{"formula": "GaCaLiAs₂", "sg": "P3m1", "case": "(0001) biaxial strain, ε = -1.2%", "xc": "SevenNet-l3i5+D3(BJ) (machine-learned potential)", "remark": "without LO-TO splitting", "maximum zone-center phonon frequency (no LO-TO splitting) [cm⁻¹]": 374}
{"formula": "InAs", "case": "under biaxial strain of -2.4% in the (001) plane, other dimensions fixed", "xc": "DFT-LDA", "remark": "without LO-TO splitting", "maximum zone-center phonon frequency (no LO-TO splitting) [cm⁻¹]": 230, "lab value": "unstrained InAs (F-43m): highest zone-centre phonon 217 cm⁻¹ (at room temperature, by Raman scattering)"}
{"formula": "Ag₃W", "sg": "I4/mmm", "xc": "EAM (force field)", "remark": "doubtful: it relaxed to a cell whose proportions differ from the given one's by over 8%; without LO-TO splitting", "maximum zone-center phonon frequency (no LO-TO splitting) [cm⁻¹]": 180}
{"formula": "L12 Cu₃Pd", "case": "(111) biaxial strain, ε = +2%", "xc": "MEAM (force field)", "remark": "without LO-TO splitting", "maximum zone-center phonon frequency (no LO-TO splitting) [cm⁻¹]": 205}
{"formula": "MoS₂", "case": "atomically thin sheet, uniaxial strain εxx = -1.5%, x ∥ shortest lattice vector", "xc": "DFT (PBE)", "remark": "without LO-TO splitting", "maximum zone-center phonon frequency (no LO-TO splitting) [cm⁻¹]": 462}
{"formula": "Al₂Zr₅C₃", "sg": "R3̄m", "xc": "PET-OMat-S (machine-learned potential)", "remark": "without LO-TO splitting", "maximum zone-center phonon frequency (no LO-TO splitting) [cm⁻¹]": 590}
{"formula": "BiCa₂ScO₆", "sg": "P4/mmm", "xc": "MACE-MPA-0 (machine-learned potential)", "remark": "without LO-TO splitting", "maximum zone-center phonon frequency (no LO-TO splitting) [cm⁻¹]": 695}
{"formula": "PtCoFe₆", "sg": "P4/mmm", "xc": "PET-OMat-S (machine-learned potential)", "remark": "without LO-TO splitting", "maximum zone-center phonon frequency (no LO-TO splitting) [cm⁻¹]": 278}
{"formula": "ZrMgN₂", "sg": "R3̄m", "xc": "DFT (PBEsol)", "remark": "without LO-TO splitting", "maximum zone-center phonon frequency (no LO-TO splitting) [cm⁻¹]": 627}
{"formula": "Zn2SSe", "sg": "P3m1", "xc": "DFT (PBEsol)", "remark": "without LO-TO splitting", "maximum zone-center phonon frequency (no LO-TO splitting) [cm⁻¹]": 302}
{"formula": "AlGa₂N₃", "sg": "P3m1", "case": "(0001) biaxial strain, ε = +4.5%", "xc": "DFT (PBEsol)", "remark": "without LO-TO splitting", "maximum zone-center phonon frequency (no LO-TO splitting) [cm⁻¹]": 718}
{"formula": "Ga₂CuInO₄", "sg": "P6̄m2", "xc": "PET-OMAD-S (machine-learned potential)", "remark": "without LO-TO splitting", "maximum zone-center phonon frequency (no LO-TO splitting) [cm⁻¹]": 713}